Calculated properties

compound, space group, system, theory, remark, result, expt.
tetragonal Rb3WO4F, I4/mcm, -, r²SCAN, -, electronic contribution to the dielectric constant from r2SCAN 2.49, -
"Si, doped with 10^20.4 cm⁻³ Ga, grown at 1200 °C", -, -, r²SCAN, "in holes, at the solubility limit", log10 of the maximum achievable doping in cm⁻³ 20.51, -
GaAs containing 2×10¹³ Ge atoms/cm³ and strained by +0.48%, -, -, "effective-mass theory with HSE06 parameters and dopant level, in ionisation statistics", -, freeze-out temperature 37.5 K, -
tetragonal DyFe2Si2, I4/mmm, -, r²SCAN, -, heat of formation -0.59 eV atom⁻¹, -
Gd3Sc3IrPd2, P-62m, -, r²SCAN, -, maximum on-site magnetic moment 7.23 Bohr magnetons; magnetic polarization J 1.36 T; modulus of the electron spin polarization P(EF) 17 %; E(lowest non-FM order) − E(FM) 51 meV per magnetic atom, -
BaSc3Sb2, P4/nmm, -, PBE, -, heat of formation -0.74 eV atom⁻¹, -
tetragonal LaZrAs, P4/nmm, -, PBE, -, heat of formation -0.99 eV atom⁻¹, -
"HfO2: the (−111) surface of monoclinic HfO2 with 5 F and 1 H added, and 2 O removed, structure 1443a0", -, -, PBEsol, -, energy relative to the starting structure 0.00 eV, -
monoclinic RuAsSe, P21/c, -, HSE06, -, calculated band gap Eg 1.24 eV, -
orthorhombic germanium diiodide, Pmmn, -, r²SCAN+D4, -, volume per atom 36.5 Å^3/atom, GeI2 (P-6m2): volume = 32.94 Å³/atom (diffraction)
"TiN: the TiN(001) surface with 1 N and 4 O added, structure 61af53", -, -, PBEsol, -, energy relative to the starting structure 0.66 eV, -
trigonal Tl2TiF6, P-3m1, -, PBE0, -, volume per atom 17.2 Å^3/atom, -
trigonal silver aluminum disulfide, P3m1, -, r²SCAN+rVV10, -, heat of formation -0.85 eV atom⁻¹, -
tetragonal GdMn2Ge2, I4/mmm, -, r²SCAN, the magnetic order is undecided, maximum on-site magnetic moment 7.16 Bohr magnetons; magnetic polarization J 0.00 T; modulus of the electron spin polarization P(EF) 0.0 %; E(lowest non-FM order) − E(FM) -51 meV per magnetic atom, "ordered moment = 7 μB (polycrystal, for Gd, 5 K, hot-neutron powder diffraction), saturation moment per atom = 0.72 μB (ThCr2Si2 type, 4.2 K, at 120 kOe)"
monoclinic La4NiN, C2/m, "(001) surface plane, no spin", r²SCAN, -, workfunction 2.74 eV, -
hexagonal niobium disulphide, P63/mmc, -, PBE, -, volume per atom 21.9 Å^3/atom, -
"GaN: the GaN(10−10) surface with 2 Cl and 1 H added, structure 031f64", -, -, PBEsol, -, energy relative to the starting structure 2.22 eV, -
hexagonal BaCu2, P6/mmm, -, r²SCAN, -, volume per atom 24.5 Å^3/atom, -
α-tin(II) sulfide, Pnma, -, r²SCAN, -, calculated Eg (direct) 1.01 eV, "smallest direct gap = 1.23 eV (20 K, photoreflectance)"
cubic Cs2AgRhF6, Fm-3m, H_{i} defect, "the study of a defect (r²SCAN, against HSE06's band edges)", -, defect formation energy at mid-gap under the most favorable growth conditions 1.91 eV; E_f(H_i⁺) at the VBM referenced to H2(g) -0.16 eV, -
η2-CuAl, C2/m, -, r²SCAN, -, net magnetic moment μ 0.00 Bohr magnetons per atom, -
rock-salt lanthanum monotelluride, -, -, PBE, -, volume per atom 34.1 Å^3/atom, volume = 32.91 Å³/atom (diffraction)
ThRu2Si2, I4/mmm, "(001) surface, another cut", r²SCAN, -, workfunction 2.36 eV, -
hexagonal BaAgSb, P63/mmc, -, r²SCAN, -, volume per atom 31.8 Å^3/atom, volume = 30.99 Å³/atom (diffraction)
monoclinic CsSiHSe, C2/m, -, r²SCAN+rVV10, -, net magnetic moment μ 0.00 Bohr magnetons per atom, -
kyanite-type Al2GeO5, -, -, HSE06, -, calculated Eg (direct) 6.06 eV; calculated Eg^SOC 5.99 eV, -
monoclinic AcPt2Si2, C2/m, (101) surface plane, r²SCAN, -, workfunction 3.86 eV, -
"VV⁰ defect with side-site Ge in 3C-SiC strained by (−0.5%, +1.4%, −1%)", -, -, PBE spin-spin tensor, -, D_ZFS 1533 MHz, -
tetragonal HfGeS, P4/nmm, -, r²SCAN+rVV10, -, net magnetic moment μ 0.00 Bohr magnetons per atom, -
cubic ScHfCo2, Fm-3m, -, r²SCAN, -, heat of formation -0.38 eV atom⁻¹, -
tetragonal Li2ZnO2, P-4m2, -, r²SCAN, -, mass density 3.93 g/cc; energy above the convex hull of competing phases 90 meV atom⁻¹; atomisation energy per atom 3.84 eV atom⁻¹, -
trigonal Li2MgS2, P-3m1, P_{S} defect, "r²SCAN+rVV10, against HSE06's band edges", -, donor transition level below the conduction band minimum 4.00 eV; dopant acceptor ionisation energy (Ea − Ev) 1.47 eV; depth ΔE of the deepest defect level from the closer of Ec and Ev 1.47 eV, -